First-principles data

Within DFT-r2SCAN, stannite-type copper cobalt tin sulphide is found to have a hole mass (in the ab plane) of 1.1 m_e and a hole mass (along c) of 1.0 m_e. When it is measured, the hole mass is 0.47 m_e (polycrystal, 1.7e+18 carriers per cm³, 298 K, density-of-states mass from Seebeck and Hall data).
Cs3LiPu2Se6 (C2/m) was studied in r2SCAN+rVV10, where its hole mass (along b) equals 4.8 m_e, its hole mass (along a) equals 6.1 m_e and its hole mass (normal to the ab plane) equals 32 m_e.
Within DFT-r2SCAN, TlPt2S3 (P-3m1) is found to have a hole mass (in the ab plane) of 0.88 m_e and a hole mass (along c) of 0.44 m_e.
AuIn5Se8 (P-42m) was studied in r2SCAN+rVV10, where its hole mass (in the ab plane) equals 1.0 m_e and its hole mass (along c) equals 20 m_e.